Calculated properties

Y2InN3 (space group P-3m1) (on the lattice of Sc2InN3) was studied in SCAN, where its calculated smallest valence-to-conduction band gap at the same k-point equals 2.009 eV.
SnSiO3 (space group R-3) was studied in HSE06@PBE, where its calculated smallest valence-to-conduction band gap at the same k-point equals 3.891 eV.
MgGeN2 (space group R3m) was studied in PBE0@PBE, where its calculated smallest valence-to-conduction band gap at the same k-point equals 2.115 eV. When MgGeN2 (Pna21) is measured, the band gap is 4.28 eV (film, optical transmittance).
BeZnS2 (space group P-4m2) was studied in PBE, where its calculated smallest valence-to-conduction band gap at the same k-point equals 3.262 eV.
Within PBEsol, BAlP2 (space group P-4m2) is found to have a calculated smallest valence-to-conduction band gap at the same k-point of 0.590 eV.
Within PBEsol, delafossite CuGaO2 (space group R-3m) (-1.2% biaxial strain in the (0001) plane) is found to have a calculated smallest valence-to-conduction band gap at the same k-point of 1.700 eV. In the lab, unstrained CuGaO2 (Pna21) shows a band gap of 1.47 eV (powder, diffuse reflectance absorption edge).
Within HSEsol, InBPSb (space group P3m1) is found to have a calculated smallest valence-to-conduction band gap at the same k-point of 1.170 eV.
Within GW (G₀W₀@PBE), half-Heusler TiNiSi (uniaxial strain ∥ [001]: +2.4%, transverse dimensions constant) is found to have a calculated smallest valence-to-conduction band gap at the same k-point of 2.025 eV.